Within PBE+D3(BJ), PbMgBr2I2 [Pmm2] (remark: doubtful) is found to have an orientationally averaged effective hole mass (harmonic average) of 1.457 m0. CdZnSe2 [P63mc] (+1.5% biaxial strain in the (0001) plane) was studied in PBEsol, where its lattice strain perpendicular to the (0001) planes equals -1.103 %. Within HSE06@PBE, Ca3NAs [Pm-3m] is found to have a theoretical lowest direct band-gap energy E_dir of 1.798 eV. KTiAsCl2 [P-6m2] was studied in GW (G0W0@PBE), where its theoretical bandgap energy equals 1.08 eV. InN [P63/mmc] was studied in GFN1-xTB (tight binding), where its Hill shear modulus equals 26.27 GPa, its Young's modulus (Voigt–Reuss–Hill average) equals 72.74 GPa, its energy relative to wurtzite equals 363.2 meV atom⁻¹ and its Poisson's ratio (Voigt–Reuss–Hill average) equals 0.385. Within r2SCAN, Zn2SnO4 [Pbam] (+1% biaxial strain in the (001) plane) is found to have an atomic volume of 11.7 A^3/atom. Within PET-MAD-S 1.6 (machine-learned potential), rocksalt SrTe is found to have an atomic volume of 37.4 A^3/atom. In2GaAlO6 [R3] was studied in PBEsol, where its me* equals 0.23 m0. Within PBEsol, an atomically thin sheet of HfZrVSe6 (+0.5% biaxial strain in its plane) is found to have a mean NN distance of 2.675 angstrom, a thickness excluding van der Waals radii of 10.69 angstrom, a smallest first-neighbour distance of selenium of 2.578 angstrom and a longest Se–neighbour distance in the first coordination sphere of 2.970 angstrom. Within AM05, Cu6SeTe5 [Cm] is found to have a DOS within ~0.4 eV of EF of 0.399 states/eV per atom. Fe2Co [R32] (-2.25% biaxial strain in the (0001) plane) was studied in PET-MAD-S 1.6 (machine-learned potential), where its atomic volume equals 9.5 A^3/atom. t-Te (-2% biaxial strain in the (0001) plane) was studied in HSE06, where its theoretical bandgap energy equals 0.42 eV. As measured, unstrained Te (P3121) has a band gap of 0.32 eV (298 K). Cd3HgZn2Se6 [P3m1] was studied in Stillinger-Weber (force field), where its atomic volume equals 26.0 A^3/atom. Within BLYP, purple plague (Al2Au) [Fm-3m] is found to have an atomic volume of 19.8 A^3/atom. As measured, it has a volume of 18.00 Å³/atom (diffraction). YInN2 [P4/nmm] (-0.75% biaxial strain in the (001) plane) was studied in PBE, where its atomic volume equals 13.8 A^3/atom. Within PBEsol, NaNiO2 [Cmcm] (spins alternating (010) planes) is found to have a volumetric mass density of 4.797 g/cm3 and a mean NN distance of 2.007 angstrom. As measured, NaNiO2 (monoclinic low-temperature form, C2/m) has a density of 4.72 g/cm³. Within HSE06, Hf2N2Se [P-3m1] is found to have a theoretical bandgap energy of 1.42 eV. HfTe2 [P-3m1] was studied in PBE+D3(BJ), where its formation enthalpy equals -0.82 eV per atom. B2 PdCu was studied in r2SCAN (remark: doubtful), where its DOS within ~0.2 eV of EF equals 0.572 states/eV per atom. Within r2SCAN, SrAu5 [P6/mmm] (remark: without LO-TO splitting) is found to have a highest optical phonon frequency at Γ of 174 1/cm. BaFeO3 [Pm-3m] (on the lattice of SrFeO3) was studied in PBEsol, where its DOS within ~0.2 eV of EF equals 0.228 states/eV per atom, its spin polarization near the Fermi level equals -28.16 % and its max. atomic spin moment ms equals 2.710 μB. Ca2SnPCl3 [P4/mmm] was studied in rev-vdW-DF2, where its atomic volume equals 26.6 A^3/atom. CsCl-type LuAu (on the lattice of YAu) was studied in AM05, where its incompressibility equals 90 GPa. Within r2SCAN+D3(BJ), Sn2HfS6 [P-3m1] (-1% biaxial strain in the (0001) plane) is found to have an a of 3.609 angstrom, a c of 17.86 angstrom, a volumetric mass density of 5.015 g/cm3, a mean NN distance of 2.547 angstrom, a smallest first-neighbour distance of hafnium of 2.532 angstrom and a longest Hf–neighbour distance in the first coordination sphere of 2.532 angstrom. Within PBE, InAlN2 [P3m1] (remark: doubtful: it includes the strain energy of another functional's geometry) is found to have a ΔE (vs. Pmn21 phase) of 49.72 meV atom⁻¹. Within HSE06, Cu2TlSe2O10 [C2/m] is found to have a max. atomic spin moment ms of 0.413 μB. Ti4MoN5 [R-3m] (+1% biaxial strain in the (0001) plane) was studied in PET-OMat-S (machine-learned potential), where its E(ε) − E(0) equals 2.316 meV atom⁻¹ and its mean in-plane stress σ∥ (positive = tensile) equals 3.811 GPa. Within LDA, Ca2TaSnO6 [P4/mmm] (at 10 GPa) is found to have an atomic volume of 12.0 A^3/atom. Within MACE-MPA-0+D3(BJ) (machine-learned potential), Ta2Mo2O11 [R-3m] is found to have a lowest optical phonon frequency at Γ (imaginary shown as negative) of 40.82 1/cm. CrNbO4 [Cmmm] was studied in PET-OMat-S (machine-learned potential) (remark: without LO-TO splitting), where its highest optical phonon frequency at Γ equals 761 1/cm. Within PET-OMat-S (machine-learned potential), CoPt2NiSi4 [Pm] (+3% biaxial strain in the (001) plane) is found to have an atomic volume of 14.0 A^3/atom. Within PBEsol, Cu3Mg2CdSb4 [P-42m] (at 2 GPa) is found to have a theoretical bandgap energy of 0.00 eV.